Simulation summary

We ran HSE06 hybrid DFT on KCu3O2 (R-3m, No. 166) (lattice fixed to that of AgCu3O2) and found that its calculated bandgap is 3.60 eV. When Al2PAs (F-43m) is calculated with DFT (PBEsol), the electron band mass is 0.31 mₑ. We ran PBE+D3(BJ) on MoReS3Te (P3m1, No. 156) ((0001)-plane biaxial strain: -1.5%, cell clamped out of plane) and found that its electronic DOS in a window of about ±0.2 eV centered on the Fermi energy is 0.303 states/eV per atom, its energy relative to the unstrained structure is 6.836 meV atom⁻¹ and its mean in-plane stress σ∥ (positive = tensile) is -4.067 GPa. We ran r2SCAN+D3(BJ) on Pt4SSe4Te3 (Pm, No. 6) (+2.4% [010]/[001] shear strain) (remark: doubtful) and found that its electronic DOS in a window of about ±0.4 eV centered on the Fermi energy is 0.257 states/eV per atom. When a 2D sheet of BiInSb2Te6 (in-plane strain: +1.2%, biaxial) is calculated with PBE+D3, the calculated bandgap is 0.45 eV. When Fe2SSe (P-6m2) is calculated with MACE-MPA-0 (machine-learned potential), the lowest Γ-point phonon frequency excluding acoustic modes (imaginary reported as negative) is -69.79 cm-1. We ran DFT (PBE) on orthorhombic SrNbO3 (+2.4% [010]/[100] shear strain) and found that its electronic DOS in a window of about ±0.4 eV centered on the Fermi energy is 0.271 states/eV per atom, its energy relative to the unstrained structure is 1.602 meV atom⁻¹ and its tangential stress is 1.576 GPa. When ordered Si0.5Ge0.5 (P3m1, No. 156) (biaxial ε∥ = +2.4%, (0001) plane) is calculated with PET-OMAD-S (machine-learned potential) (remark: without LO-TO splitting), the highest optical phonon frequency at Γ is 451 cm-1. Measurements on Si0.5Ge0.5 (diamond-type random alloy, Fd-3m) find a highest zone-centre phonon of 490 cm⁻¹ (film, 300 K, Raman scattering). We ran EAM (force field) on WMo2 (Fmmm, No. 69) (uniaxial [001] strain of +2%) and found that its cell volume per atom is 15.9 Å3/atom. We ran r2SCAN meta-GGA on Ge3C5 (P-43m, No. 215) and found that its mh* (harmonic average over directions) is 0.481 mₑ. We ran DFT (PBEsol) on CoPd (P4/mmm, No. 123) (↑↓↑↓ spin stacking of (001) planes) and found that its electronic DOS in a window of about ±0.4 eV centered on the Fermi energy is 1.531 states/eV per atom and its highest spin magnetic moment among all atomic sites is 1.963 μ_B. When CoPd (phase not stated) is measured, the ordered moment is 2 μB (for Co, neutron diffraction). We ran DFT (PBEsol) on K2AgGaH6 (Fm-3m, No. 225) (P = 6 GPa) and found that its cell volume per atom is 10.6 Å3/atom. We ran DFT-LDA on CoBi (P6_3/mmc, No. 194) and found that its cell volume per atom is 17.7 Å3/atom. When BeZn2S2Se (P3m1) is calculated with MACE-MPA-0 (machine-learned potential), the ΔHf is -0.79 eV per atom. We ran MACE-MPA-0 (machine-learned potential) on Ti2N2O (Cmc2_1, No. 36) and found that its cell volume per atom is 16.9 Å3/atom. We ran PET-OMat-S (machine-learned potential) on ordered Ge0.375Si0.625 (Pm, No. 6) (uniaxial [100] strain of -1.6%) and found that its cell volume per atom is 21.3 Å3/atom. We ran DFT-LDA on YCd4SbO4 (P4/mmm, No. 123) and found that its cell volume per atom is 17.2 Å3/atom. We ran PBE+U on Sr4MnWO8 (Cmmm, No. 65) and found that its highest spin magnetic moment among all atomic sites is 4.570 μ_B. When orthorhombic KNbO3 is calculated with DFT (PBE), the average high-frequency dielectric constant is 5.493 and the directionally averaged long-wavelength refractive index is 2.344. Measurements on KNbO3 (Amm2) find an electronic permittivity of 4.69 and a refractive index of 2.3. When LiCuIn2Te4 (I-4, No. 82) ((001)-plane biaxial strain: +3%, cell clamped out of plane) is calculated with DFT (PBEsol), the mh* (harmonic average over directions) is 0.179 mₑ, the energy relative to the unstrained structure is 12.69 meV atom⁻¹ and the mean in-plane stress σ∥ (positive = tensile) is 2.056 GPa. We ran MACE-MPA-0 (machine-learned potential) on ZnCdFe4O8 (F-43m, No. 216) (remark: not the ground state) and found that its compression modulus is 155 GPa. We ran DFT (PBE) on Cu2CoSnSe4 (C2) and found that its ΔHf is -0.24 eV per atom. When ordered Sn0.2Si0.8C (P3m1, No. 156) is calculated with GW (G₀W₀@PBEsol), the calculated bandgap is 1.59 eV. When Zr2SiGeO8 (Cm) is calculated with BLYP, the calculated smallest valence-to-conduction band gap at the same k-point is 3.587 eV.